DFT results

crystal & symmetry & case & theory & remark & result & experimental value \\
\hline
Ni3AuInBi & P3m1 & neutral Ni vacancy (next to 3 Au, 3 Bi, 2 In and 6 Ni), 36-atom cell, from the pure elements & r2SCAN+rVV10 & - & E$_{f}$ -0.75 eV & - \\
Ba$_{4}$Cu$_{4}$P$_{2}$SbAs & Imm2 & - & OFR2 & - & electronic density of states near the Fermi level (within about 0.4 eV) 0.231 states/eV per atom & - \\
In$_{4}$Ga$_{2}$As$_{5}$Sb & P1 & neutral V$_\text{In}$ (site 1 of 4), 24-site supercell & r²SCAN & - & theoretical largest gap near E$_{F}$ 0.206 eV; theoretical E$_{LUMO}$ − E$_{HOMO}$ 0.000 eV & - \\
TlMo2O2Cl7 & P-1 & neutral Mo interstitial, 24-atom cell, from the pure elements & WC & doubtful: it includes the strain energy of another functional's geometry & E$_{f}$ 1.22 eV & - \\
CuBiS$_{2}$(100) & Fdd2 & 7.6 Å thick film & r²SCAN & - & γ$_{surf}$ 0.18 J m⁻² & - \\
Co2PdNi & P-6m2 & - & EAM (force field) & - & incompressibility 163 GPa & - \\
Zr3In & - & (0001) film, about 10 Å thick, with Sn for the outermost In & LDA & - & electronic density of states near the Fermi level (within about 0.2 eV) 1.284 states/eV per atom & - \\
MgGeSbAs & I2$_{1}$2$_{1}$2$_{1}$ & - & LDA & doubtful: it includes the strain energy of another functional's geometry & ΔH$_{mix}$ relative to MgGeAs$_{2}$ (I$\bar{4}$2d) and MgGeSb$_{2}$ (I$\bar{4}$2d) 18.59 meV atom⁻¹ & - \\
Al$_{3}$BP$_{3}$As(100) & Pmm2 & 9.2 Å thick film & PBEsol & - & γ$_{surf}$ 0.86 J m⁻² & - \\
eta-UO$_{3}$ & - & - & PBEsol+U & - & average volume per atom 13.7 Å^3/atom & UO3 (Pm-3m): volume 17.82 Å³/atom (diffraction) \\
Hf$_{3}$S$_{5}$Te & P31m & neutral Te$_\text{S}$ (site 1 of 2), 27-site supercell & LDA & - & theoretical largest gap near E$_{F}$ 0.341 eV; theoretical E$_{LUMO}$ − E$_{HOMO}$ 0.341 eV & - \\
ordered WS$_{1.5}$Se$_{0.5}$ & Imm2 & neutral O$_\text{i}$, 24-site supercell & HISS+SOC & - & theoretical largest gap near E$_{F}$ 0.782 eV; theoretical E$_{LUMO}$ − E$_{HOMO}$ 0.782 eV & - \\
ordered Ge$_{0.25}$Si$_{0.75}$(100) & P$\bar{4}$m2 & 9.7 Å film with H-terminated surfaces & HSE06 & - & distance between the slab's top and bottom atomic planes, not counting H 7.770 Å; smallest separation between two non-hydrogen atoms 2.348 Å & - \\
RuRh3 & P63/mmc & - & r²SCAN & - & lattice constant a 5.409 Å; c-axis length 4.319 Å; density ρ 12.44 g/cm^3; ⟨d$_{NN}$⟩ 2.662 Å; smallest interatomic separation 2.662 Å & - \\
TiTa4W5 & P4/mmm & - & r2SCAN+SOC & - & electronic density of states near the Fermi level (within about 0.2 eV) 0.924 states/eV per atom & - \\
ordered Hf$_{0.875}$Ti$_{0.125}$C & C2/m & neutral Ti$_\text{Hf}$ (site 1 of 4), 32-site supercell & r2SCAN-L & - & electronic density of states near the Fermi level (within about 0.4 eV) 0.140 states/eV per atom & - \\
TaPtSe2Te2 & Pm & sheet, 2 layers & r²SCAN & doubtful & work function φ 4.55 eV & - \\
CaRu$_{2}$GeAs(100) & I4mm & 4.2 Å thick film & r²SCAN & - & work function φ 4.27 eV & - \\
CaAuAs & P-6m2 & (11-20) surface, 19.5 Å film & BEEF-vdW & - & electronic density of states near the Fermi level (within about 0.2 eV) 0.249 states/eV per atom & - \\
Rb2Cu2STe & Amm2 & neutral Cu-on-Te antisite, 36-atom cell & RS-DDH & - & theoretical largest gap near E$_{F}$ 1.745 eV; theoretical E$_{LUMO}$ − E$_{HOMO}$ 1.745 eV; total spin magnetic moment of the cell 1 Bohr magnetons; largest local magnetic moment (spin contribution) 0.101 Bohr magnetons & - \\
B2 CoGa & Pm$\bar{3}$m & Ta$_\text{Ga}$, site fraction 1/16 & BEEF-vdW & - & electronic density of states near the Fermi level (within about 0.4 eV) 0.549 states/eV per atom; spin polarization P close to the Fermi level 21.25 %; total spin magnetic moment of the cell 4.527 Bohr magnetons; largest local magnetic moment (spin contribution) 0.379 Bohr magnetons & - \\
Y$_{3}$Mn$_{2}$Ni$_{7}$ & C2/m & Re$_\text{Mn}$, site fraction 1/6 & SOGGA11 & doubtful: it includes the strain energy of another functional's geometry & substitutional energy 0.44 eV & - \\
Ba$_{2}$Cu$_{2}$O$_{3}$ & C2/m & - & SG4 & - & incompressibility 49 GPa & - \\
ordered Si$_{0.5}$Ge$_{0.5}$C & P$\bar{4}$m2 & - & PET-OMat-S (machine-learned potential) & - & average volume per atom 11.3 Å^3/atom & - \\
LiVF6 & C2/m & O substituting for F (site 2 of 2), 4.17% O & HSE06 & doubtful & theoretical largest gap near E$_{F}$ 3.199 eV & - \\
Ba$_{5}$Ag(110) & P4/mmm & 8.8 Å thick film & PBEsol & - & theoretical VBM–CBM gap 0.00 eV & - \\
Cu4Zn3Al2 & P-3m1 & (10-10) surface, 7.2 Å film & r²SCAN & doubtful: the cells may differ in a second way, such as a distortion that only some of them made, so their differences needn't come from the stated change & work function φ 4.42 eV & - \\
Mo4S7Te & P3m1 & Re substituting for Mo (site 4 of 4), 1 in 12 & MACE-MPA-0+D3(BJ) (machine-learned potential) & - & substitutional energy 1.18 eV & - \\
NbAlC(110) & P4/nmm & 8.9 Å thick film & r²SCAN & - & electronic density of states near the Fermi level (within about 0.2 eV) 0.494 states/eV per atom & - \\
Ca2Pd3Zn & R-3m & Zr substituting for Ca, 1 in 8 & r2SCAN+SOC & - & substitutional energy 1.04 eV & - \\
Sr$_{2}$Sc$_{2}$O$_{5}$(010) & C2/m & 4.1 Å thick film & HISS & - & electron affinity χ 1.15 eV & - \\
Pd5HgSe & P4/mmm & neutral Pd vacancy (12-fold site), 28-atom cell, from the pure elements & SevenNet-0 (machine-learned potential) & - & E$_{f}$ 0.60 eV & - \\